{"compound": "titanite-type TaAlCaO₅", "method": "G₀W₀@r²SCAN", "minimum over k of E_c(k) − E_v(k) in r2SCAN-based G0W0 [eV]": 6.48, "minimum direct gap minus fundamental gap from G0W0 on top of r2SCAN [eV]": 0.10}
{"compound": "silicon mononitride", "space_group": "#36", "system": "start: r²SCAN", "method": "G₀W₀@r²SCAN", "minimum over k of E_c(k) − E_v(k) in r2SCAN-based G0W0 [eV]": 3.96, "minimum direct gap minus fundamental gap from G0W0 on top of r2SCAN [eV]": 0.75}
{"compound": "LaTeCl", "space_group": "#129", "system": "start: r²SCAN", "method": "G₀W₀@r²SCAN", "minimum over k of E_c(k) − E_v(k) in r2SCAN-based G0W0 [eV]": 1.62, "minimum direct gap minus fundamental gap from G0W0 on top of r2SCAN [eV]": 0.00}
{"compound": "Li3YAs2", "space_group": "P-3m1", "method": "G₀W₀@r²SCAN", "minimum over k of E_c(k) − E_v(k) in r2SCAN-based G0W0 [eV]": 2.04, "minimum direct gap minus fundamental gap from G0W0 on top of r2SCAN [eV]": 1.07}
{"compound": "cadmium silicon phosphide", "space_group": "#29", "system": "start: r²SCAN", "method": "G₀W₀@r²SCAN", "minimum over k of E_c(k) − E_v(k) in r2SCAN-based G0W0 [eV]": 2.36, "minimum direct gap minus fundamental gap from G0W0 on top of r2SCAN [eV]": 0.00, "measured": "CdSiP2 (I-42d): smallest direct gap 2.71 eV (300 K, reflectance spectra)"}
{"compound": "Mo₂In₃Li₃O₁₂", "space_group": "#146", "system": "start: r²SCAN", "method": "G₀W₀@r²SCAN", "minimum over k of E_c(k) − E_v(k) in r2SCAN-based G0W0 [eV]": 3.89, "minimum direct gap minus fundamental gap from G0W0 on top of r2SCAN [eV]": 0.14}
{"compound": "InLuPbS₄", "space_group": "#62", "system": "start: r²SCAN", "method": "G₀W₀@r²SCAN", "minimum over k of E_c(k) − E_v(k) in r2SCAN-based G0W0 [eV]": 2.84, "minimum direct gap minus fundamental gap from G0W0 on top of r2SCAN [eV]": 0.40}
{"compound": "AgBaLuSe3", "space_group": "Cmcm", "method": "G₀W₀@r²SCAN", "minimum over k of E_c(k) − E_v(k) in r2SCAN-based G0W0 [eV]": 2.75, "minimum direct gap minus fundamental gap from G0W0 on top of r2SCAN [eV]": 0.28}
{"compound": "α-strontium aluminate", "system": "start: r²SCAN", "method": "G₀W₀@r²SCAN", "minimum over k of E_c(k) − E_v(k) in r2SCAN-based G0W0 [eV]": 7.41, "minimum direct gap minus fundamental gap from G0W0 on top of r2SCAN [eV]": 0.09, "measured": "optical gap 6.5 eV (onset of fundamental absorption in VUV spectra)"}
{"compound": "kyawthuite (bismuth antimonate)", "space_group": "#15", "system": "start: r²SCAN", "method": "G₀W₀@r²SCAN", "minimum over k of E_c(k) − E_v(k) in r2SCAN-based G0W0 [eV]": 4.55, "minimum direct gap minus fundamental gap from G0W0 on top of r2SCAN [eV]": 0.11}
{"compound": "AgSr₂PI₂", "space_group": "#194", "system": "start: r²SCAN", "method": "G₀W₀@r²SCAN", "minimum over k of E_c(k) − E_v(k) in r2SCAN-based G0W0 [eV]": 1.80, "minimum direct gap minus fundamental gap from G0W0 on top of r2SCAN [eV]": 0.00}
{"compound": "rubidium silanide", "space_group": "#160", "method": "G₀W₀@r²SCAN", "minimum over k of E_c(k) − E_v(k) in r2SCAN-based G0W0 [eV]": 5.28, "minimum direct gap minus fundamental gap from G0W0 on top of r2SCAN [eV]": 0.26}